monoclinic ordered Hf0.25Ti0.75O2 (P2, no. 3), +3% equibiaxial strain in (001) by GFN1-xTB (tight binding) → volume 10 Å^3/atom
GeSb2Se2Te2, two-dimensional structure, uniaxial ΔL/L_0 = +2% along the in-plane direction orthogonal to a shortest lattice vector by LDA (remark: doubtful) → EA 4.5 eV
Al2PAs (P3m1), on the lattice of Ga2PAs by GW (G0W0@PBE) → calculated minimum vertical band gap 2.857 eV
Sr2ZrTiO6 (Fm-3m) by PBEsol → lowest zone-center optical phonon frequency (negative if imaginary) -142.3 1/cm, direction-averaged optical dielectric constant 5.355, direction-averaged n(0) 2.314, birefringence (n_e − n_o) 0.000
PtCoNiSi6 (P3m1) by PBEsol → formation energy from the elements -0.5 eV atom⁻¹
nordenskiöldine (CaB2SnO6), at a pressure of 3 GPa by PBEsol → volume 11 Å^3/atom; vs observed: CaB2SnO6 (R-3) at ambient pressure: volume = 10.96 Å³/atom (diffraction)
triclinic As5P3O12 (P1, no. 1) by PBE+D3(BJ) → effective mass of electrons 1.13 m0
rhombohedral Mg4CePtAg2 (R-3m, no. 166) by PBEsol (remark: doubtful) → electronic DOS in a window of about ±0.2 eV centered on the Fermi energy 1.565 states/eV per atom
PbTiBr6, two-dimensional structure, +1.6% uniaxial strain along the shortest lattice vector by PBEsol → EA 5.2 eV
orthorhombic Ag5In3Sb4 (Pmm2, no. 25) by LDA → electronic DOS in a window of about ±0.4 eV centered on the Fermi energy 0.369 states/eV per atom
MnP-type platinum monosilicide, +2.4% equibiaxial strain in (001) by rSCAN → electronic DOS in a window of about ±0.2 eV centered on the Fermi energy 0.228 states/eV per atom
trigonal MnGeN2 (manganese germanium nitride) (P3m1, no. 156) by SevenNet-0 (machine-learned potential) (remark: not the ground state) → G_H 42.18 GPa, Young's modulus E in the Hill approximation 109.0 GPa, elastic tensor component C11 123.8 GPa, elastic tensor component C12 40.84 GPa, elastic tensor component C13 66.18 GPa, elastic tensor component C33 248.6 GPa
trigonal ordered Ga0.5Al0.5N (P3m1, no. 156), +1% uniaxial strain parallel to [11-20] by PBEsol → static dielectric constant 9
monoclinic Y3Sc2InN6 (P2/m, no. 10) by r2SCAN → formation energy from the elements -1.7 eV atom⁻¹
tetragonal Pb2SnZr3O9 (P4/mmm, no. 123) by PBE → volume 15 Å^3/atom
orthorhombic CdBeSeTe (Pmm2, no. 25) by PBE → formation energy from the elements -0.5 eV atom⁻¹
rhombohedral RuPdSi4 (R-3m, no. 166), -1% equibiaxial strain in (0001) by PBE → a-axis length 3.854 Å, unit-cell edge length c 43.47 Å, density 5.699 g/cm³, mean NN distance 2.454 Å, shortest Si–neighbor distance in the first coordination shell 2.405 Å, longest Si–neighbour distance in the first coordination sphere 2.657 Å
Ni4GeSi3 (R3) by PET-OMat-S (machine-learned potential) → volume 12 Å^3/atom
trigonal Ga6P5As (P3m1, no. 156), shear strain of +4.5% between the [0001] and [1-100] directions by PBEsol → lowest zone-center optical phonon frequency (negative if imaginary) 44.09 1/cm
monoclinic VMn3P4O16 (Pm, no. 6) by PBE+U → formation energy from the elements -2.5 eV atom⁻¹
CdHgS2 (Cm) by PBEsol → formation energy from the elements -0.4 eV atom⁻¹
orthorhombic Ga4NPAs2 (Fmm2, no. 42) by PBEsol → ΔE relative to the I-4 configuration 27.36 meV per atom
Sc3InN4 (C2/m), at 1.5 GPa by PBE → volume 12 Å^3/atom
Ni3Pd (Pmmn) by SevenNet-l3i5 (machine-learned potential) → Debye characteristic temperature from elastic data 342.9 K
CoCu2 (I4/mmm), +1.2% shear strain between [001] and [100] by MEAM (force field) → strain energy E_s 0.417 meV per atom, tangential stress 0.951 GPa
trigonal AuAg2Cd (P3m1, no. 156) by PET-OMat-S (machine-learned potential) (remark: without LO-TO splitting) → top zone-centre optical mode 153 1/cm
Ti3SiO8 (C2/m), on the lattice of Sn3SiO8 by optB88-vdW → direction-averaged hole mass m_h (harmonic mean) 2.192 m0
Fe5Pt (P-3m1) by PBE → volume 13 Å^3/atom
TlMn4SbO9 (C2/m) by r2SCAN → maximum local spin moment 3.850 μ_B
tetragonal LaRhGe3 (I4mm, no. 107) by PBEsol → volume 19 Å^3/atom
Ge5C3 (Cm), +3% biaxial strain in the (001) plane by GFN1-xTB (tight binding) → electronic DOS in a window of about ±0.2 eV centered on the Fermi energy 0.133 states/eV per atom, strain energy E_s 10.36 meV per atom, mean biaxial stress (tension positive) 3.523 GPa
Li4OI2, sheet, +2.25% biaxial strain in its plane by PET-OMAD-S (machine-learned potential) → strain energy E_s 4.208 meV per atom, mean in-plane 2D stress (positive = tensile) 1.252 N/m